TaWV2GeSi (space group Pm, #6) by r2SCAN → calculated band gap 0.00 eV
Hf4C2AsSe (space group P-6m2, #187), under biaxial strain of -2.25% in the (0001) plane, other dimensions fixed by SevenNet-0 (machine-learned potential) → strain-induced change in total energy 18.22 meV per atom, half-trace of the in-plane stress tensor (compression negative) -8.661 GPa
Nb4W2Mo3 intermetallic (space group P-3m1, #164) by r2SCAN → cell volume per atom 16.7 Å³/atom
ScAsTe (space group P4/nmm, #129) by HSE06 → cell volume per atom 22.0 Å³/atom
LuSc5Se4P4 (space group P-1, #2) by MACE-MPA-0 (machine-learned potential) (remark: without LO-TO splitting) → ω_max(Γ) 309 cm⁻¹
C6H4BrNO3 (space group P21/c, #14), pressurized to 3 GPa by rVV10 → calculated band gap 1.18 eV
beryllium oxide (BeO) (space group P42/mnm, #136), -2% axial strain in the [100] direction by GLLB-SC → hole effective mass (harmonic mean over directions) 3.680 m₀
C4Cl3CoO4Ge (space group R3, #146), pressurized to 1 GPa by rVV10 → average electron effective mass 2.00 m₀
A15 Ta3Sn, -2% equibiaxial strain in (110) by CHGNet 0.3.0 (machine-learned potential) → cell volume per atom 18.7 Å³/atom [lab value: unstrained Ta3Sn (Pm-3n): volume 18.36 Å³/atom (diffraction)]
indium tin selenide (In2SnSe) (space group Pmm2, #25) by BEEF-vdW (remark: doubtful: it includes the strain energy of another functional's geometry) → energy difference ΔE with respect to the I-42d ordered configuration 31.82 meV per atom
C6H2B2Cl2O4 (space group P-1), at 2 GPa by GW (G0W0 from r2SCAN) → calculated Eg^dir 5.738 eV
HoY2O4I (space group P4/mmm, #123) by r2SCAN → cell volume per atom 18.0 Å³/atom
iron palladium sulfide (FePdS2) (space group P-6m2, #187), -3% axial strain in the [0001] direction by r2SCAN (remark: doubtful) → strain-induced change in total energy 17.33 meV per atom, σ (uniaxial, tension positive) -11.86 GPa
TaRuCuPt (space group Pmmm) by HSE06 (remark: doubtful: it includes the strain energy of another functional's geometry) → ΔEf -0.48 eV per atom
CaPS3 (space group R-3, #148) by r2SCAN+D3(BJ) → length of lattice vector a 6.488 angstrom, c 19.26 angstrom, ρ_calc 2.374 g/cm3, average nearest-neighbor distance ⟨dNN⟩ 2.186 angstrom
barium strontium zirconium oxide (BaSrZr3O8) (space group Cm, #8) by HSE06 → ΔEf -3.41 eV per atom
BaGaSiF (space group P4/nmm, #129) by SCAN+rVV10 → ΔEf -1.76 eV per atom
CoIr3 intermetallic (space group Pm-3m, #221), +1.2% equibiaxial strain in (001) by r2SCAN → ρ_calc 19.47 g/cm3, average nearest-neighbor distance ⟨dNN⟩ 2.666 angstrom, d_min(Ir–first shell) 2.666 angstrom, first-shell Ir bond distance (max.) 2.696 angstrom, strain component in the direction normal to (001) -1.027 %
titanium manganese cadmium carbide (Ti2MnCdC) (space group I4/mmm, #139), in the unit cell of Sc2MnCdC by r2SCAN → DOS within ~0.4 eV of EF 0.847 states/eV per atom, spin polarisation near the Fermi level 14.01 %, maximum atom-resolved spin moment 3.345 μB
Pt3AgRu4 (space group P2/m) by PBEsol → ΔEf 0.11 eV per atom
Mg2InSbO6 (space group R3, #146), -1% axial strain in the [0001] direction by LDA → calculated Eg^dir 2.579 eV
Fe4Co2PdNi intermetallic (space group P4mm, #99), +2% axial strain in the [110] direction by PBEsol → total magnetic moment per atom 1.93 Bohr magnetons per atom
cobalt nickel germanide (CoNi3Ge2) (space group P3m1, #156), in the unit cell of PtNi3Ge2 by optPBE-vdW → total magnetic moment per atom 0.03 Bohr magnetons per atom
Ag2InSbSe4 (space group Cmme, #67) by SevenNet-0 (machine-learned potential) → isotropic shear modulus μ (Hill approximation) 15.54 GPa, Hill-averaged Young's modulus 42.58 GPa, largest normal-mode wavenumber at the simulation cell's Brillouin-zone center 157.8 cm⁻¹, energy difference ΔE with respect to the I-4m2 ordered configuration 2.618 meV per atom, Poisson's ratio (Voigt–Reuss–Hill average) 0.370, speed of sound (longitudinal, polycrystalline) 3.360 km s⁻¹